{"formula": "β-BiI", "sg": "C2/m", "case": "Te-on-I substitution (Te(I)) (site 2 of 2), substituted fraction x = 1/12", "xc": "optB88-vdW", "remark": "doubtful", "net spin moment of the cell [μB]": 0.494, "largest spin moment on one atom [μB]": 0.133}
{"formula": "BaSi", "sg": "Cmcm", "case": "(100) surface, 4.9 Å thick film", "xc": "r2SCAN", "surface energy [J/m²]": 0.73}
{"formula": "Zn3CdGe2Si2O12", "sg": "P1", "xc": "r2SCAN", "density [g/cm³]": 6.430, "mean distance to the nearest neighbour [Å]": 1.860, "lattice constant a [Å]": 4.975, "lattice constant b [Å]": 5.045, "lattice constant c [Å]": 7.223, "mean distance from Zn to its 4 nearest neighbours [Å]": 2.074}
{"formula": "SSb2SeTe", "sg": "R3m", "case": "neutral interstitial S (S(i)), vs. pure elements, 35 atoms/cell", "xc": "PBE+D3(BJ)", "defect formation energy [eV]": 1.07}
{"formula": "Co3NiSi4", "sg": "P21", "xc": "MACE-MPA-0 (machine-learned potential)", "energy of formation [eV per atom]": -0.58}
{"formula": "rutile HfO2", "xc": "PBEsol", "mean electron mass [electron masses]": 0.73}
{"formula": "sphalerite SeZn", "case": "(110) surface, 4.0 Å thick film", "expt.": "ionisation energy = 6.82 eV ((110) face)", "xc": "PBE+D4", "ionization potential [eV]": 5.73}
{"formula": "Ge4SiSn", "sg": "P3m1", "case": "(11-20) surface, H-capped slab of thickness 8.3 Å", "xc": "PBE", "distance between the film's outermost nuclei other than H [Å]": 6.539, "shortest distance between two atoms other than H [Å]": 2.413}
{"formula": "Cs4SnGeCl12", "sg": "R-3m", "xc": "LDA", "remark": "doubtful: it includes the strain energy of another functional's geometry", "energy of formation [eV per atom]": -1.70}
{"formula": "FeTe2", "case": "(010) film, about 9 Å thick, with S for the outermost Te", "xc": "LDA", "work function [eV]": 5.10}
{"formula": "TiO2(B)", "sg": "C2/m", "expt.": "TiO2 (P42/mnm): volume = 10.38 Å³/atom (diffraction)", "xc": "MACE-MPA-0 (machine-learned potential)", "volume [Å³ per atom]": 12.3}
{"formula": "FeNi", "sg": "P4/nmm", "expt.": "Fe0.5Ni0.5 (alloy, Fm-3m): saturation moment per atom = 1.69 μB (experimental value quoted from Swartzendruber et al.)", "xc": "LDA", "net moment [μB per atom]": 1.53}